First-principles data

Compound, Space group, Case, Method, Result, experiment
Y2Ir3GaSi4, C222, "Sn substituting for Si (site 3 of 3), 1 in 12", r2SCAN, a 5.883 Å; b 5.848 Å; unit-cell edge length c 10.05 Å; average distance from the impurity site to the 5 nearest atoms 2.704 Å; ΔV_atom/V_atom 2.719 %, -
Pt2Pd13 intermetallic, No. 2, -, r2SCAN, a 6.183 Å; b 6.185 Å; unit-cell edge length c 6.763 Å, -
Mg3Zn8Al intermetallic, No. 160, "Mg-site Ca (CaMg) (next to 1 Al, 3 Mg and 12 Zn), 16.7% Ca substitution", r2SCAN, a 5.181 Å; unit-cell edge length c 25.19 Å; average distance from the impurity site to the 16 nearest atoms 3.112 Å; ΔV_atom/V_atom 2.744 %, -
Nb4Co3 intermetallic, No. 191, -, r2SCAN, a 4.890 Å; unit-cell edge length c 4.871 Å; mass per unit volume 9.028 g/cm³; mean NN distance 2.541 Å; mean separation ⟨d⟩ between cobalt and its 12 closest neighbors 2.662 Å, -
Y2CuAs2, P63/mmc, "Lu substituting for Y, 1 in 12", r2SCAN, a 4.096 Å; unit-cell edge length c 14.36 Å; average distance from the impurity site to the 9 nearest atoms 2.989 Å; ΔV_atom/V_atom -0.542 %, -
titanium rhodium arsenide (TiRhAs), No. 157, -, r2SCAN, a 6.469 Å; unit-cell edge length c 3.728 Å, -
GaAl2Te3, C2/m, -, r²SCAN+D3(BJ), a 17.88 Å; b 4.085 Å; unit-cell edge length c 10.67 Å; mass per unit volume 4.486 g/cm³; mean NN distance 2.574 Å; β (conventional cell) 105.6 degrees, -
SrAu3In3 intermetallic, No. 59, -, r2SCAN, a 4.587 Å; b 7.822 Å; unit-cell edge length c 9.168 Å, "a = 4.553 Å (X-ray diffraction, on the paper's own axes)"
vanadium telluride (VTe4), No. 66, -, r2SCAN, a 9.179 Å; b 9.179 Å; unit-cell edge length c 6.861 Å, -
ordered In0.2Ga0.6Al0.2N, No. 44, -, r2SCAN, a 3.224 Å; b 3.225 Å; unit-cell edge length c 22.95 Å, -
wolframite InTaO4, P2/c, "Pt substituting for Ta, 1 in 4", HSE06, a 4.805 Å; b 5.769 Å; unit-cell edge length c 5.203 Å; average distance from the impurity site to the 6 nearest atoms 1.973 Å; ΔV_atom/V_atom -0.437 %, -
Cs2Ag2ZrS3Se, No. 1, "S-site Bi (BiS) (site 1 of 3), substituted fraction x = 1/12", HSE06, a 6.274 Å; b 6.284 Å; unit-cell edge length c 7.836 Å; average distance from the impurity site to the 3 nearest atoms 2.870 Å; ΔV_atom/V_atom 2.013 %, -